Calculated properties

Formula; Space group; System; Theory; Result; observed
HfYAs2; R-3m; -; r2SCAN; "G 68 GPa; Young's modulus E 167 GPa"; -
Bi2Sc2K2S; I4/mmm; -; r²SCAN+rVV10; magnetization M 0.0 μ_B/atom; -
Ru11Co5; P4/mmm; -; r2SCAN; "theoretical density 10.85 g/cm³; energy relative to competing phases 344 meV per atom; cohesive energy Ec 5.46 eV/atom; DOS at the Fermi level 0.92 per eV per atom"; -
PtAg6; R-3m; -; r2SCAN; "theoretical density 11.73 g/cm³; cohesive energy Ec 3.24 eV/atom; DOS at the Fermi level 0.25 per eV per atom"; -
ordered Ba0.25Sr0.75Ag; Pm; -; r2SCAN; "theoretical density 5.28 g/cm³; energy relative to competing phases 4 meV per atom; DOS at the Fermi level 0.56 per eV per atom"; -
UZr2N3; P-3m1; -; r2SCAN; cell volume per atom 13 Å^3/atom; -
Ti2CAs; P63/mmc; -; r2SCAN; cell volume per atom 13 Å^3/atom; -
Ba7Sb3O2; I4/mmm; -; r²SCAN+rVV10; calculated energy band gap 0.0 eV; -
AuPt8La3; R3m; -; r2SCAN; cell volume per atom 19 Å^3/atom; -
Sr7W4O19; C2/m; -; r²SCAN+rVV10; bulk modulus 120 GPa; -
RhOsSc2; Fm-3m; -; r²SCAN+rVV10; "G 77 GPa; Young's modulus E 201 GPa"; -
VTl2O3; Cmc21; -; r²SCAN+U; "theoretical density 7.33 g/cm³; energy relative to competing phases 106 meV per atom"; -
Ta2BaRb2O7; I4/mmm; -; LDA; static permittivity εs in the screened Coulomb potential of a point charge 31.9; -
Cu2Ni5Nb; I4/mmm; -; r2SCAN; ΔHf -0.1 eV/atom; -
Ca4Bi2O; I4/mmm; -; r2SCAN; "elongation of the equilibrium crystal habit 1; particle flatness (Wulff model) 1.64; area fraction of the dominant facet family in the Wulff shape 42 %; mean specific surface energy of the Wulff polyhedron 0.62 J/m²; ΔEf (5 nm particle) -1.592 eV/atom; sphericity Ψ of the equilibrium particle shape 0.87"; -
Ga8IrLu2; P4/mmm; -; r2SCAN; cell volume per atom 18 Å^3/atom; -
orthorhombic strontium plumbate; -; -; r2SCAN; "theoretical density 7.71 g/cm³; energy relative to competing phases -23 meV per atom; cohesive energy Ec 4.56 eV/atom"; density 7.79 g/cm³ (orthorhombic distorted perovskite)
Er5P4S; I4/m; -; r2SCAN; "G 71 GPa; Young's modulus E 172 GPa"; -
BaTe2O6; Cmcm; -; HSE06; "calculated minimum direct band gap 4.03 eV; calculated band gap with SOC 3.39 eV"; -
Ga2Sr3N4; C2/c; -; PBEsol ΔSCF, scaled to measurement; estimated energy of the first Ce³⁺ 4f–5d absorption band 2.21 eV; -
Al5CoFe4; P4/mmm; -; r2SCAN; "max. atomic moment 2.18 μ_B; net magnetization 0.00 T; unsigned degree of spin polarisation at EF 0.00 %; energy by which FM order is favored over the best competing order -51 meV per magnetic atom"; -
Cu2In2Te3S; C2; -; HSE06; calculated minimum direct band gap 0.99 eV; -
perite (BiPbO2Cl); -; -; DD-r²SCANH with spin-orbit coupling; calculated energy band gap 3.4 eV; optical gap 2.45 eV (at an unstated temperature, by diffuse reflectance, on a powder)
La4CaN4; I4/m; -; PBEsol; "G 50 GPa; Young's modulus E 125 GPa"; -
La23Mg4Ir7; P63mc; -; r2SCAN; ΔHf -0.5 eV/atom; -
Zn2GeSe4; I-4; (110) surface; r2SCAN; specific surface energy 0.7 J/m²; -
NbTiBiO6; P1; -; r2SCAN; "energy of the self-trapped electron level below the conduction band edge 0.92 eV; stabilization energy due to electron self-trapping 0.34 eV; depth of the self-trapped electron level on Nb 0.92 eV"; -
NbBi17Y6O36; P1; -; r2SCAN; cell volume per atom 17 Å^3/atom; -
Mn2Fe3Ge; I41/amd; (001) surface; r2SCAN; specific surface energy 1.7 J/m²; -
Sc3P2Se; P-3m1; -; r2SCAN; bulk modulus 97 GPa; -
Rb6SBr4; R-3c; -; HSE06; calculated energy band gap 2.7 eV; -
ordered Sr0.5Ca0.5S; P4/mmm; -; DD-r²SCANH with spin-orbit coupling; calculated energy band gap 4.2 eV; -